Task: estimate the GGA-PBE result for MgCuO2 (R-3m).
Answer: frequency of the lowest Γ-point optical mode (negative values denote imaginary frequencies) 184.8 cm⁻¹

Task: estimate the PBE+D3 result for AlSbO4 (P3121) (+3% biaxial strain in the (0001) plane).
Answer: calculated lowest direct band-gap energy E_dir 2.358 eV

Task: estimate the GGA-PBE result for Sr2NI (R-3m, #166).
Answer: atomic volume 27.5 A^3/atom
Measurements on it find a volume of 26.83 Å³/atom (diffraction).

Q: What does PET-OMat-S (machine-learned potential) give for LiAsCr4O8 (I-4m2, #119) (+0.5% biaxial strain in the (001) plane) (remark: doubtful)?
A: The E_strained − E_unstrained is 0.393 meV per atom and the average in-plane normal stress (+ tensile, − compressive) is 1.075 GPa.

Task: estimate the PET-MAD-S 1.6 (machine-learned potential) result for BiCl3 (Pm-3m) (+2% biaxial strain in the (001) plane).
Answer: atomic volume 40.8 A^3/atom
In the lab, unstrained BiCl3 (Pna21) shows a volume of 27.58 Å³/atom (diffraction).

Task: estimate the SevenNet-l3i5 (machine-learned potential) result for ordered In0.5Al0.5P0.5As0.5 (R3m, #160) (-1.5% biaxial strain in the (0001) plane, other dimensions held).
Answer: E_strained − E_unstrained 5.010 meV per atom and average in-plane normal stress (+ tensile, − compressive) -2.228 GPa

Q: What does WC give for PdNiSi2 (P21/m) (-1% biaxial strain in the (001) plane)?
A: The electronic DOS in a window of about ±0.2 eV centered on the Fermi energy is 0.337 states/eV per atom.

Task: estimate the SevenNet-l3i5 (machine-learned potential) result for scheelite-type HfGeO4 (at 10 GPa).
Answer: atomic volume 10.1 A^3/atom
When HfGeO4 (I41/a) at ambient pressure is measured, the volume is 10.34 Å³/atom (diffraction).

Task: estimate the GW (G0W0 from PBE) result for rock-salt PbSe (Fm-3m).
Answer: calculated band gap E_g 0.44 eV
As measured, it has a band gap of 0.26 eV (295 K, optical absorption edge).

Q: What does r²SCAN+D3(BJ) give for NbReS2Se2 (P-6m2, #187) (+1% uniaxial strain along [1-100])?
A: The atomic volume is 20.0 A^3/atom.

Task: estimate the r²SCAN result for AgCoO2 (R-3m, #166) (+1.5% uniaxial strain along [0001]).
Answer: frequency of the lowest Γ-point optical mode (negative values denote imaginary frequencies) 86.88 cm⁻¹

Q: What does PET-OMat-S (machine-learned potential) give for SiAl2 (P6222, #180)?
A: The E_f is 0.16 eV/atom.

Task: estimate the PBE0 result for ordered CuIn0.5Al0.5Te2 (I-4, #82).
Answer: calculated band gap E_g 2.05 eV

Q: What does GGA-PBEsol give for cristobalite-type GeO2 (P41212, #92)?
A: The ρ_calc is 3.899 g/cm³, the ⟨d_NN⟩ is 1.753 Å, the length of lattice vector a is 4.981 Å, the length of lattice vector c is 7.185 Å and the mean distance between the germanium site and the 4 closest atoms is 1.754 Å.
When GeO2 (P41212) is measured, a = 4.99, c = 7.06 Å (α-cristobalite type). When GeO2 (α) is measured, the density is 6.239 g/cm³.

Task: estimate the GGA-PBEsol result for Mg2LaTaO6 (R-3, #148) (remark: doubtful).
Answer: electron effective mass 1.11 m_e

Q: What does GGA-PBEsol give for NaAuH2O2 (Pm, #6)?
A: The ρ_calc is 6.530 g/cm³, the ⟨d_NN⟩ is 1.446 Å, the length of lattice vector a is 3.124 Å, the length of lattice vector b is 3.591 Å, the length of lattice vector c is 5.884 Å and the conventional unit-cell parameter β is 102.0 degrees.